Compound	Symmetry	System	Method	Remark	Result	expt.
tetragonal ZnHg2Be2S5	I-4m2, tetragonal	uniaxial strain ε = -3.6% along [110]	HSE06	-	computed smallest valence-to-conduction band gap at the same k-point 1.990 eV	-
orthorhombic V4CoTiHf2Ge4	Amm2, orthorhombic	P = 5 GPa	PBEsol+DMFT	-	max. long-lived d moment (PM state) 0.389 μB; largest instantaneous d-shell magnetic moment 1.839 μB; mass enhancement factor 1.342	-
Ca2AuAl7	P4mm	-	LDA	-	average DOS within approximately ±0.2 eV of the Fermi level 0.229 states/eV per atom	-
tetragonal In2Ti6C	P4/mmm, tetragonal	-	MACE-MPA-0 (machine-learned potential)	without LO-TO splitting	highest optical phonon frequency at Γ 393 cm⁻¹	-
tetragonal Ga2IrRuLu	I-4m2, tetragonal	-	r2SCAN	-	theoretical density 11.58 g/cm^3; mean nearest-neighbour distance 2.581 Å; unit-cell parameter a 4.310 Å; lattice constant c 9.379 Å; mean distance between the lutetium site and the 18 closest atoms 3.260 Å	-
tetragonal ZrKCs2OH5	I4mm, tetragonal	uniaxial strain ε = +1% along [100]	HSE06	-	computed band gap 3.09 eV	-
SrCd2O3	P-3m1	-	r2SCAN	without LO-TO splitting	highest optical phonon frequency at Γ 462 cm⁻¹	-
Ti5S2Se6Te2	P3m1	-	rVV10	without LO-TO splitting	highest optical phonon frequency at Γ 339 cm⁻¹	-
Ga2Al2As3P	Fmm2	-	PBEsol	without LO-TO splitting	highest optical phonon frequency at Γ 411 cm⁻¹	-
tetragonal RhFe2Ta	I4/mmm, tetragonal	lattice parameters set to CrFe2Rh values	r2SCAN	-	average DOS within approximately ±0.2 eV of the Fermi level 0.735 states/eV per atom; avg. Fermi velocity v_F 3.628 10⁵ m/s; spin polarisation in the vicinity of the Fermi level -63.40 %; largest local spin magnetic moment μ_spin 2.502 μB	-
cubic CoTaGe	F-43m, cubic	-	PBEsol	-	Γ-point frequency of the computational cell's topmost phonon branch 319.7 cm⁻¹	-
Pd3Sn2S2	R-3m	-	HSE06	-	average volume per atom 19.4 A^3/atom	-
orthorhombic ordered Cd0.25Mg0.75Se	Pmm2, orthorhombic	-	PBEsol	-	computed smallest valence-to-conduction band gap at the same k-point 1.871 eV	-
triclinic ordered CuGa0.5Al0.5S1.5Se0.5	P1, triclinic	-	PBEsol	-	formation enthalpy -0.68 eV atom⁻¹	-
monoclinic GaSbO4	P21/c, monoclinic	-	GAM	doubtful: it includes the strain energy of another functional's geometry	formation enthalpy -1.47 eV atom⁻¹	-
tetragonal CoMnLaP2	I-4m2, tetragonal	lattice parameters set to SrMnCoP2 values	HSE06	-	average DOS within approximately ±0.2 eV of the Fermi level 0.519 states/eV per atom	-
tetragonal Zn2TiSi	P4/mmm, tetragonal	under biaxial strain of -1% in the (001) plane	HSEsol	-	lowest zone-center optical phonon frequency (negative if imaginary) 162.5 cm⁻¹	-
tetragonal Al2In2NSb3	P-4m2, tetragonal	-	r²SCAN+SOC	-	formation enthalpy -0.02 eV atom⁻¹	-
orthorhombic AuLiS	Cmme, orthorhombic	-	PBEsol	-	average volume per atom 18.6 A^3/atom	AuLiS (Fddd): volume 18.69 Å³/atom (153 K, diffraction)
InB3N4	P-43m	-1% biaxial strain in the (111) plane	RS-DDH	-	computed band gap 4.77 eV	-
wurtzite InP	-	uniaxial strain ε = -0.8% along [11-20]	LDA	-	computed band gap 0.41 eV	InP (P63mc): band gap 1.42 eV (nanostructure, 300 K, photoluminescence)
hexagonal AuSrSb	P-6m2, hexagonal	uniaxial strain ε = +1.6% along [11-20]	MACE-MPA-0 (machine-learned potential)	-	average volume per atom 28.9 A^3/atom	unstrained AuSrSb (P63/mmc): volume 27.40 Å³/atom (diffraction)
monoclinic ordered La3AsSe1.5S0.5	C2, monoclinic	lattice parameters set to La6P2Se3S values	PET-OMat-S (machine-learned potential)	-	lowest zone-center optical phonon frequency (negative if imaginary) 73.20 cm⁻¹	-
DyRh2PtB	P4/mmm	-	PBEsol+U	-	magnetization M 1.00 μB/atom	-